RbLiH2Br2Cl2 (C2) (ordered C2 structure with 44% unlike-atom pairs) was studied in r2SCAN, where its heat of formation equals -1.27 eV per atom.
VFe3 (I4/mmm) (with the lattice vectors of VPt3) was studied in LDA (remark: doubtful), where its magnetization M equals 1.37 μB per atom.
Within r2SCAN, Ni5Ag3 (Cmmm) (on the lattice of Ni5Cu3) is found to have a magnetization M of 0.27 μB per atom.
Ti2Cu3Ag3 (Pmm2) (-1.2% biaxial strain in the (001) plane) was studied in EAM (force field), where its volume equals 15.6 Å3/atom.
Sc2MnRu3 (P-3m1) was studied in r2SCAN, where its mass density equals 8.066 g/cm^3, its mean nearest-neighbour (NN) spacing equals 2.660 Å, its a equals 4.430 Å, its cell length c equals 5.427 Å and its mean first-shell distance at the Ru site equals 2.848 Å.
AgLaPt2Al2 (P-3m1) was studied in LDA, where its computed E_g equals 0.00 eV.
Measurements on NiTiO3 (R-3) find an ordered moment of 2.25 μB (for Ni). Within HLE17, ilmenite nickel titanium oxide (R-3) is found to have an orientationally averaged effective hole mass (harmonic average) of 1.621 m_e and a maximum local spin moment of 1.582 Bohr magnetons.
Within LDA+U, K2CdCl2Br2 (I4/mmm) is found to have an effective mass of electrons of 0.42 m_e.
TaNbO5 (P4/nmm) was studied in LDA (remark: doubtful: it includes the strain energy of another functional's geometry), where its heat of formation equals -3.05 eV per atom.
Rb2KI3Br6 (C2/m) was studied in LDA, where its computed E_g equals 1.68 eV.
Within HSE12s, Ru2Co3Pd2 (C2/m) is found to have a DOS within ~0.2 eV of E_F of 0.356 states/eV per atom, a spin polarisation near the Fermi level of -36.34 % and a maximum local spin moment of 2.615 Bohr magnetons.
MnNiSn (P63/mmc) was studied in PBEsol (remark: without LO-TO splitting), where its top zone-centre optical mode equals 248 cm⁻¹.